DFT results

| Crystal | Space group | Case | Method | Remark | Mean atomic volume [Å^3/atom] | measured |
|---|---|---|---|---|---|---|
| PbZnF6 | R-3, rhombohedral | +3% uniaxial strain along [1-100] | AM05 | - | 14.2 | unstrained PbZnF6 (R-3): volume 13.86 Å³/atom (diffraction) |
| Rb2K2BeAsP | R3m | - | r²SCAN+D4 | - | 35.1 | - |
| TaAlPb2O6 | Fm-3m, cubic | - | PBEsol | - | 12.0 | - |
| AlRuSr2O6 | Fm-3m, cubic | +1% biaxial strain in the (001) plane | HSE06 | not the ground state | 11.5 | - |
| beta-AlAgO2 | - | - | AM05 | - | 12.7 | volume 12.73 Å³/atom (diffraction) |
| RhLa2Te | R-3m, rhombohedral | - | PBEsol | - | 29.0 | - |
| TaHf3S6TeSe | Cm, monoclinic | - | optB88-vdW | - | 23.3 | - |
| La6As3P | Cm, monoclinic | - | r²SCAN+SOC | - | 33.6 | - |
| wurtzite CdS | - | +1.5% uniaxial strain along [1-100] | PBEsol | - | 24.9 | unstrained CdS (P63mc): volume 25.12 Å³/atom (diffraction) |
| Al5GaN4P2 | P3m1, trigonal | at 1.5 GPa | rMS-RPBEl | - | 13.4 | - |
| K2SrSnS4 | I-42m | -3% biaxial strain in the (001) plane | r²SCAN+D3(BJ) | - | 24.9 | - |
| Ag2CuCa3 | P4/mmm, tetragonal | - | PBEsol | - | 23.1 | - |